PBEsol+DMFT predicts that VPd6In in P4/mmm, tetragonal has a long-time d-shell moment in the paramagnet (maximum over sites) of 1.160 μ_B, a largest equal-time local magnetic moment of any d shell of 2.197 μ_B and a quasiparticle mass renormalization of 1.949.
PBEsol+D3 predicts that Ag3Cu3P2S8 in P1, triclinic (remark: doubtful: it includes the strain energy of another functional's geometry) has an E_form of -0.3 eV atom⁻¹.
Experiment gives BaAg2As2 (I4/mmm) at ambient pressure a volume of 23.02 Å³/atom (295 K, diffraction). GGA-PBEsol gives BaAg2As2 in I4/mmm, tetragonal (under 2 GPa) a cell volume per atom of 22 Å³ per atom.
evGW0@PBEsol predicts that C2N2Te3 in Pnma, orthorhombic (under 2 GPa) has a theoretical minimum direct energy gap of 2.707 eV.